Simulation summary

SnCl₄ (tetrachlorostannane) (No. 13) by DFT-LDA -> volume per atom 24 Å³/atom
BiAlS₃ (No. 161), under an applied pressure of 1 GPa by PET-OMat-S (machine-learned potential) -> volume per atom 21 Å³/atom
RbI (rubidium iodide) (No. 194), pressure 1 GPa, wurtzite (B4) input structure by DFT (PBE) -> volume per atom 58 Å³/atom [expt.: RbI (Fm-3m) at ambient pressure: volume 49.21 Å³/atom (diffraction)]
FeGa₂Te₄ (No. 111), -1% equibiaxial strain in (001) by MACE-MPA-0 (machine-learned potential) -> volume per atom 31 Å³/atom
PtSiCSn (No. 160), under an applied pressure of 8 GPa by DFT-LDA -> volume per atom 14 Å³/atom
CdHg3S2Se2 (P3m1), at 8 GPa by SevenNet-l3i5+D3(BJ) (machine-learned potential) -> volume per atom 25 Å³/atom
FeAs4 (C2/c) by SevenNet-l3i5 (machine-learned potential) -> volume per atom 19 Å³/atom
GeSi₅ (No. 156), uniaxial strain ε = -1% along [0001] by DFT (PBE) -> volume per atom 21 Å³/atom
TiTa₂W₂Cr (No. 12) by DFT (PBEsol) -> volume per atom 16 Å³/atom
Zr₂V₂GeSi (No. 99) by SevenNet-l3i5 (machine-learned potential) -> volume per atom 17 Å³/atom
scotlandite (lead sulphite) by DFT (PBEsol) -> volume per atom 14 Å³/atom [expt.: volume 14.77 Å³/atom (diffraction)]
1T-SnSe2 (P-3m1), +0.75% uniaxial strain along [11-20] by PET-OMat-S+D3(BJ) (machine-learned potential) -> volume per atom 26 Å³/atom [expt.: unstrained SnSe2 (P-3m1): volume 25.74 Å³/atom (diffraction)]
ordered PbTe₀.₇₅Se₀.₂₅ (No. 221), uniaxial strain ε = -2% along [110] by GFN1-xTB (tight binding) -> volume per atom 29 Å³/atom
NbHf₂MoC₄ (No. 35) by DFT-LDA -> volume per atom 12 Å³/atom
Cr₂MnF₁₂ (No. 122) by PBE+U -> volume per atom 15 Å³/atom
Ag2CuSn (Pm) by DFT (PBE) -> volume per atom 18 Å³/atom
TaNb₂C₃ (No. 164) by PET-MAD-S 1.6 (machine-learned potential) -> volume per atom 11 Å³/atom
ilmenite-type manganese metastannate by PET-OMat-S (machine-learned potential) -> volume per atom 13 Å³/atom [expt.: volume 12.02 Å³/atom (diffraction)]
HgCdSTe (R3m) by PET-OMat-S (machine-learned potential) -> volume per atom 31 Å³/atom
Pt5Rh3 (I4/mmm) by DFT (r2SCAN) -> volume per atom 15 Å³/atom
LiBiO3 (R-3c), at 5 GPa by DFT (r2SCAN) -> volume per atom 11 Å³/atom
geikielite (magnesium titanium trioxide) (No. 148) by PET-OMat-S (machine-learned potential) -> volume per atom 11 Å³/atom [expt.: volume 10.25 Å³/atom (diffraction)]
W (Im-3m) by PET-OMAD-S (machine-learned potential) -> volume per atom 16 Å³/atom [expt.: volume 15.85 Å³/atom (298 K, diffraction)]
ordered AlP₀.₅As₀.₅ (No. 6), uniaxial strain ε = +0.8% along [010] by GFN1-xTB (tight binding) -> volume per atom 22 Å³/atom